We ran DFT (r2SCAN) on Ag3 S3 Te1 V1 (R3m) and found that its lowest optical phonon at the zone centre (negative if imaginary) is 35.34 cm⁻¹.

When O2 P1 (I4_1/amd) is calculated with DFT (r2SCAN), the density of states within about 0.2 eV of the Fermi level is 0.265 states/eV per atom.

We ran PET-MAD-S 1.6 (machine-learned potential) on Ba2 Ni1 Pt1 S6 (Fm-3m) (under 2 GPa pressure) and found that its volume is 21 Å³/atom.

When F6 K1 Re1 (Fm-3m) ([110] axis strained uniaxially by +3%) is calculated with WC (remark: doubtful: the average over energy may be far from the value at the Fermi level itself, and can even change the other way), the density of states within about 0.2 eV of the Fermi level is 1.031 states/eV per atom.

When copper(I) azide (I4_1/amd) (under 4 GPa pressure) is calculated with rev-vdW-DF2, the calculated smallest direct gap is 0.785 eV. In the lab, CuN3 (I41/a) at ambient pressure shows a band gap of 4.17 eV.

When Sr2UMgO6 (Fm-3m) is calculated with DFT (PBEsol), the bulk modulus is 120 GPa.

When Pb1 Pd8 Zn2 (C2/m) is calculated with PET-OMat-S (machine-learned potential), the bulk modulus is 136 GPa.

When n = 2 Ruddlesden–Popper Sr3Ti2O7 (-4.5% biaxial (110) strain at constant perpendicular cell length) is calculated with hybrid DFT (HSE06), the calculated band gap is 3.5 eV. Measurements on unstrained Sr3Ti2O7 (layered perovskite, I4/mmm) find a band gap of 3.2 eV.

We ran BLYP on zinc(II) oxide (P3m1) ((0001) in-plane biaxial strain of +1.2%) and found that its volume is 13 Å³/atom. Experimentally, unstrained ZnO (P63mc) has a volume of 11.90 Å³/atom (298 K, diffraction).

We ran PBEsol+DMFT on Al2 Hf1 N4 V1 (R3m) and found that its largest lasting moment of a d shell in the paramagnet is 0.484 μB, its largest instantaneous moment of a d shell is 1.814 μB and its mass enhancement of the quasiparticles is 1.562.

When carbon ditelluride (P4_2/mnm) is calculated with TASK, the hole mass (harmonic mean over directions) is 0.783 m_e.

We ran DFT (r2SCAN) on Al2GeS (I-42d) and found that its onset of strong absorption (10 per μm) is 2.464 eV, its reflectance at 589 nm is 32.77 %, its refractive index at 589 nm is 3.676, its extinction coefficient at 589 nm is 0.084, its refractive index at 193 nm is 1.503 and its extinction coefficient at 193 nm is 2.066.

When Ba1 La2 Nb2 O9 (I4/mmm) is calculated with hybrid DFT (HSE06), the calculated smallest direct gap is 3.183 eV.

When Bi2 Fe1 Nb6 (P-62m) ((11-20) in-plane biaxial strain of -4.5%) is calculated with MS-B86bl, the density of states within about 0.2 eV of the Fermi level is 0.776 states/eV per atom.

We ran PET-MAD-S 1.6 (machine-learned potential) on Bi4 Cd1 Pd3 Sr2 (P-4m2) and found that its formation energy is -0.6 eV/atom.

We ran rVV10 on SiTe2 (P63/mmc) and found that its volume is 28 Å³/atom.

We ran TM on Bi4 Cd1 Ge1 In2 (I-42m) (remark: doubtful: it includes the strain energy of another functional's geometry) and found that its formation energy is 0.2 eV/atom.

We ran LAK on C3 Ge4 Si5 (P3m1) ((0001) in-plane biaxial strain of +1.6%) and found that its calculated band gap is 0.0 eV.

We ran HSE06+D3 on Al3 Ga5 S3 Se5 (P3m1) ([1-100] axis strained uniaxially by -0.75%) and found that its calculated smallest direct gap is 2.476 eV, its energy relative to the unstrained cell is 0.493 meV/atom and its uniaxial stress, positive in tension is -0.776 GPa.

We ran hybrid DFT (HSE06) on Al3 Re1 Si2 Zr3 (P-62m) and found that its bulk modulus is 130 GPa.

We ran HSEsol on As4 Hf1 Pt4 Zr2 (I-42m) and found that its calculated band gap is 0.9 eV.

We ran DFT (r2SCAN) on SbInF6 (R-3) (remark: doubtful) and found that its electron effective mass is 0.61 m_e.

We ran DFT (r2SCAN) on Hf4 Mo1 Si3 (I4/mcm) (+1.6% biaxial (110) strain at constant perpendicular cell length) and found that its calculated band gap is 0.0 eV.

When Sb3 Sc3 Te1 Y1 (Immm) (Immm atomic arrangement with 50% mixed pairs) is calculated with PET-OMat-S (machine-learned potential), the volume is 27 Å³/atom.